First-principles data

| Formula | Space group | System | Functional | Remark | Result | expt. |
|---|---|---|---|---|---|---|
| PbClI | P4/nmm | - | WC | - | computed E_gap 2.45 eV | - |
| MgScPtCu | F-43m, No. 216 | gallium substituting for platinum, 1 in every 8 substituted | DFT (PBEsol) | doubtful | substitutional energy 0.98 eV | - |
| trigonal Se | P3121 | Al substituting for Se, 3.7% Al | HSE06+D3(BJ) | - | computed widest band gap in the vicinity of the Fermi level 0.495 eV; computed occupied-unoccupied gap 0.000 eV | undoped Se (P3121): band gap = 1.8 eV (0 K) |
| Au2Cu2SnBi | I4mm | (100) surface, 8.4 Å film | BEEF-vdW | doubtful: it includes the strain energy of another functional's geometry | surface energy σ 0.67 J m-2 | - |
| CdCo2F6 | P-31m | (10-11) surface, 13.2 Å film | DFT (PBEsol) | - | surface energy σ 0.45 J m-2 | - |
| Rb2CdO2 | Pbcn, No. 60 | (001) face, 12.6 Å thick film | r2SCAN meta-GGA | - | ionisation energy 3.04 eV | - |
| Zr5TaZn4 | P4/mmm, No. 123 | (110) face, 7.1 Å thick film | MACE-MPA-0 (machine-learned potential) | - | surface energy σ 1.62 J m-2 | - |
| L12 VPt3 | - | strontium substituting for vanadium, 1 in every 8 substituted | DFT (PBEsol) | - | average DOS within approximately ±0.4 eV of the Fermi level 0.951 states/eV per atom; spin polarization near EF 58.52 %; largest atomic spin magnetic moment 1.400 μ_B | - |
| In4GaTe3Se2 | Cm, No. 8 | - | DFT (PBEsol) | - | average DOS within approximately ±0.4 eV of the Fermi level 0.423 states/eV per atom | - |
| Ca2MnBiO6 | C2/m, No. 12 | (010) face, 11.1 Å thick film | HSE06 hybrid DFT | not the ground state; doubtful: it includes the strain energy of another functional's geometry | surface energy σ 0.87 J m-2 | - |
| Sc9ZrAl2 | P4/mmm, No. 123 | neutral aluminum on the scandium site (site 3 of 4), 24 atoms per supercell, pure elements as reference | PET-OMat-S (machine-learned potential) | - | energy of formation -0.58 eV | - |
| IrSbAs | P21/c, No. 14 | (001) face, 8.8 Å thick film | PET-MAD-S 1.6+D3(BJ) (machine-learned potential) | - | surface energy σ 1.51 J m-2 | - |
| YFeC | P42/mmc | Sr substituting for Y, 1 in 8 | BLYP | - | average DOS within approximately ±0.4 eV of the Fermi level 0.888 states/eV per atom; spin polarization near EF -37.69 %; largest atomic spin magnetic moment 1.268 μ_B | - |
| Rb4KI5 | I4/mmm, No. 139 | - | HSEsol | - | computed E_gap 4.65 eV | - |
| Mg4Co | I4/m, No. 87 | lithium substituting for magnesium, 1 in every 20 substituted | vdW-DF-C09 | doubtful: it includes the strain energy of another functional's geometry | substitutional energy 0.24 eV | - |
| Na2MnSnO4 | P2/m, No. 10 | neutral oxygen vacancy (next to 1 Mn, 3 Na and 2 Sn), supercell of 32 atoms | PBEsol+DMFT | - | maximum long-time d-shell magnetic moment in the paramagnetic phase 4.811 μ_B; largest instantaneous d-shell magnetic moment 4.831 μ_B | - |
| MgSc4C2S | P-6m2, No. 187 | (11-20) face, 5.0 Å thick film | DFT-LDA | doubtful: it includes the strain energy of another functional's geometry | surface energy σ 1.78 J m-2 | - |
| La2InSi2 | P4/mbm, No. 127 | gallium substituting for silicon, 1 in every 12 substituted | DFT (PBEsol) | - | average DOS within approximately ±0.4 eV of the Fermi level 0.461 states/eV per atom | - |
| rocksalt GdP | - | (001) face, 11.3 Å thick film | r2SCAN meta-GGA | doubtful | spin polarization near EF 82.43 % | - |
| MnPtSeS3 | Pm, No. 6 | - | r2SCAN+rVV10 | not the ground state | volume per atom 19.5 Å^3/atom | - |
| Mo3VSe5Te3 | Pm, No. 6 | - | rev-vdW-DF2 | - | average DOS within approximately ±0.4 eV of the Fermi level 0.474 states/eV per atom | - |
| ZrNiAuAl | P-3m1, No. 164 | - | EAM (force field) | - | C44 23.89 GPa; Poisson's ratio (Voigt–Reuss–Hill average) 0.449; longitudinal sound velocity vl (polycrystalline) 3.776 km s⁻¹; transverse wave speed cT in a polycrystalline solid 1.146 km s⁻¹; θD^el 148.9 K | - |
| Sc4PdZnAl2 | R-3m, No. 166 | neutral zinc vacancy, 32 atoms per supercell, pure elements as reference | r2SCAN meta-GGA | - | energy of formation 1.80 eV | - |
| Be2SeTe | I-42d, No. 122 | - | vdW-DF-cx | doubtful | average electron effective mass 0.34 m_0 | - |
| Y5SiSe5 | P-1 | neutral Se interstitial, 33-atom cell | DFT (PBEsol) | doubtful: it relaxed to a cell whose proportions differ from the given one's by over 8% | average DOS within approximately ±0.4 eV of the Fermi level 0.254 states/eV per atom | - |
| chalcopyrite CuAlSe2 | I-42d, No. 122 | - | AM05 | - | computed widest band gap in the vicinity of the Fermi level 1.015 eV; computed occupied-unoccupied gap 1.015 eV | band gap = 2.5 eV (optical absorption and thermoreflectance) |
| Zn3Se2Te | C222, No. 21 | - | r2SCAN meta-GGA | - | computed widest band gap in the vicinity of the Fermi level 1.589 eV; computed occupied-unoccupied gap 1.589 eV | - |
| Y4Al4O11 | Pm, No. 6 | neutral native aluminum interstitial, supercell of 38 atoms | DD-RSH-CAM | doubtful | computed widest band gap in the vicinity of the Fermi level 1.719 eV | - |
| InAl2N3 | Imm2, No. 44 | - | r2SCAN meta-GGA | - | length of lattice vector a 3.212 Å; unit cell dimension b 9.716 Å; cell length c 4.579 Å | - |
| tetragonal AgInS2 | - | - | BEEF-vdW | - | C44 20.04 GPa; Poisson's ratio (Voigt–Reuss–Hill average) 0.364; longitudinal sound velocity vl (polycrystalline) 3.780 km s⁻¹; transverse wave speed cT in a polycrystalline solid 1.747 km s⁻¹; θD^el 198.0 K | Debye temperature = 201 K (chalcopyrite) |
| Pb4S2SeTe | R-3m | Ga substituting for Pb (next to 3 S and 3 Se), 1 in 16 | HSE06 hybrid DFT | - | computed widest band gap in the vicinity of the Fermi level 0.714 eV; computed occupied-unoccupied gap 0.000 eV | - |
| Sc8Fe2InGa5 | I4/mmm, No. 139 | - | PET-OMat-S (machine-learned potential) | - | transverse wave speed cT in a polycrystalline solid 2.883 km s⁻¹; θD^el 361.5 K | - |